{"formula": "PdNi6", "sg": "R-3m", "xc": "MACE-MPA-0 (machine-learned potential)", "isotropic shear modulus μ (Hill approximation) [GPa]": 89.44, "Young's modulus E in the Hill approximation [GPa]": 234.5, "C11 [GPa]": 350.1, "C12 [GPa]": 152.7, "C13 [GPa]": 121.4, "C33 [GPa]": 366.8}
{"formula": "HfMn", "sg": "Fd3̄m, #227", "case": "Ti incorporated on the Hf sublattice (Ti_Hf), 1 in 12", "xc": "GGA-PBEsol", "remark": "doubtful", "substitution energy E_sub [eV]": 0.01}
{"formula": "beta-MoNi₄(100) surface", "case": "11.3 Å film", "xc": "OFR2", "near-Fermi-level density of states (DOS, window half-width ≈ 0.2 eV) [states/eV per atom]": 0.957}
{"formula": "MgZn2P2", "case": "(11-20) film, about 8 Å thick (on the ordered crystal's own axes), with Cu for the outermost Zn", "xc": "GGA-PBEsol", "near-Fermi-level density of states (DOS, window half-width ≈ 0.2 eV) [states/eV per atom]": 0.403}
{"formula": "KBiSe₂", "sg": "R3m, #160", "xc": "r²SCAN", "CBM effective mass [mₑ]": 0.20}
{"formula": "Na₂MnTeO₆", "sg": "R3, #146", "case": "F incorporated on the O sublattice (F_O) (3-fold site), 1 in 24", "xc": "GGA-PBEsol", "substitution energy E_sub [eV]": -0.46}
{"formula": "K4AuCuAs2", "sg": "C2/m", "case": "neutral Cu interstitial, 32-atom cell, from the pure elements", "xc": "r²SCAN", "formation energy E_f [eV]": 2.24}
{"formula": "BaMg₂O₃(100) surface", "sg": "Immm, #71", "case": "7.1 Å film", "xc": "MACE-MPA-0 (machine-learned potential)", "surface energy [J/m²]": 1.07}
{"formula": "VCr₂Pt₈(001) surface", "sg": "Immm, #71", "case": "5.8 Å film", "xc": "GGA-PBEsol", "magnetization M [μ_B/atom]": 0.58}
{"formula": "Ti₂Ir", "sg": "I4/mmm, #139", "xc": "PET-OMat-S (machine-learned potential)", "isotropic shear modulus μ (Hill approximation) [GPa]": 88.33, "Young's modulus E in the Hill approximation [GPa]": 226.4, "C11 [GPa]": 255.7, "C12 [GPa]": 145.7, "C13 [GPa]": 125.8, "C33 [GPa]": 251.2}
{"formula": "WFe₂Al(110) surface", "sg": "P4/mmm, #123", "case": "12.1 Å film", "xc": "GGA-PBEsol", "workfunction [eV]": 4.81}
{"formula": "GeSe₂", "sg": "I4̄2d, #122", "case": "Cd incorporated on the Ge sublattice (Cd_Ge), 1 in 16", "xc": "r²SCAN", "computed width of the largest electronic gap close to EF [eV]": 1.800, "computed E_LUMO − E_HOMO [eV]": 0.000, "expt.": "undoped GeSe2 (P21/c): band gap = 2.74 eV (at an unstated temperature)"}
{"formula": "HfNi₄Al₃", "sg": "R3̄m, #166", "case": "Ge incorporated on the Al sublattice (Ge_Al) (8-fold site), 1 in 12", "xc": "LDA", "remark": "doubtful: it includes the strain energy of another functional's geometry", "substitution energy E_sub [eV]": 1.17}
{"formula": "Sc₃S₄", "sg": "Cmmm, #65", "case": "P incorporated on the S sublattice (P_S) (4-fold site), 12.5% P", "xc": "LAK", "near-Fermi-level density of states (DOS, window half-width ≈ 0.4 eV) [states/eV per atom]": 0.183}
{"formula": "Au₅Ag₂Al(100) surface", "sg": "Pbam, #55", "case": "11.2 Å film", "xc": "HSE", "remark": "doubtful", "near-Fermi-level density of states (DOS, window half-width ≈ 0.2 eV) [states/eV per atom]": 0.224}
{"formula": "Fr2RbScF6", "sg": "Fm-3m", "case": "Zr substituting for Sc, 1 in 4", "xc": "DD-r2SCANH", "computed width of the largest electronic gap close to EF [eV]": 8.356, "computed E_LUMO − E_HOMO [eV]": 2.708, "total spin moment ms of the cell [μB]": 1, "maximum spin magnetic moment on a single atom [μB]": 0.774}